{"compound": "monoclinic Ag2Pt3PdS6", "space_group": "C2/m, no. 12", "method": "PBEsol", "volume [Å³ per atom]": 17.9}
{"compound": "trigonal SnSrF6", "space_group": "P312, no. 149", "system": "+3.6% shear strain between [11-20] and [1-100]", "method": "r²SCAN+D3(BJ)-ATM", "static dielectric constant": 6.3}
{"compound": "Zr2Ru3PtSi3", "space_group": "Amm2", "method": "PBEsol", "volume [Å³ per atom]": 14.9}
{"compound": "trigonal Tl2Al2SSe3", "space_group": "P3m1, no. 156", "system": "-2% biaxial strain in the (0001) plane", "method": "r²SCAN+SOC", "energy relative to the unstrained cell [meV/atom]": 7.422, "mean in-plane stress, positive in tension [GPa]": -2.667}
{"compound": "bixbyite In2O3", "space_group": "Ia-3", "method": "HSE06", "computed smallest direct gap [eV]": 2.612, "expt.": "optical gap 3.7 eV (roughly, the onset of strong absorption, above a weak onset, at an unstated temperature)"}
{"compound": "Ba2BiSbO5", "space_group": "P21", "method": "PBEsol", "formation energy [eV per atom]": -2.05}
{"compound": "orthorhombic Pt2CaBaO6", "space_group": "Amm2, no. 38", "method": "MACE-MPA-0 (machine-learned potential)", "formation energy [eV per atom]": -1.60}
{"compound": "trigonal Hf2VS3Se3", "space_group": "P3m1, no. 156", "method": "HISS", "largest spin moment on one atom [μB]": 1.983}
{"compound": "Mg2ZrIn", "space_group": "P4/mmm", "method": "PBEsol", "density of states within about 0.2 eV of the Fermi level [states/eV per atom]": 0.498, "mean Fermi velocity [10⁵ m/s]": 4.392, "shear modulus (Hill average) [GPa]": 47.46, "Young's modulus (Hill average) [GPa]": 116.5, "elastic constant C11 [GPa]": 116.2, "elastic constant C12 [GPa]": 67.62}
{"compound": "tetragonal PtNaPS4", "space_group": "I4/mcm, no. 140", "method": "HSE06", "computed smallest direct gap [eV]": 2.880}
{"compound": "Cs2LiScCl6", "space_group": "P-3m1", "method": "r2SCAN", "remark": "without LO-TO splitting", "highest zone-center phonon [cm⁻¹]": 398}
{"compound": "La2NiP2", "space_group": "I4/mmm", "method": "PBEsol+SOC", "density of states within about 0.2 eV of the Fermi level [states/eV per atom]": 0.294}
{"compound": "orthorhombic Cd3MgSe2Te2", "space_group": "Amm2, no. 38", "method": "HLE16", "electron effective mass [electron masses]": 0.19}
{"compound": "SrPtSb-type PtBaAs", "method": "r2SCAN", "density of states within about 0.4 eV of the Fermi level [states/eV per atom]": 0.635, "highest zone-centre vibration of the computed cell [cm⁻¹]": 204.6}
{"compound": "rhombohedral RuNa2Cl6", "space_group": "R-3, no. 148", "method": "LDA", "largest spin moment on one atom [μB]": 1.367}
{"compound": "orthorhombic AlCuTi", "space_group": "Immm, no. 71", "method": "PET-OMAD-S (machine-learned potential)", "lowest optical phonon at the zone centre (negative if imaginary) [cm⁻¹]": 61.94}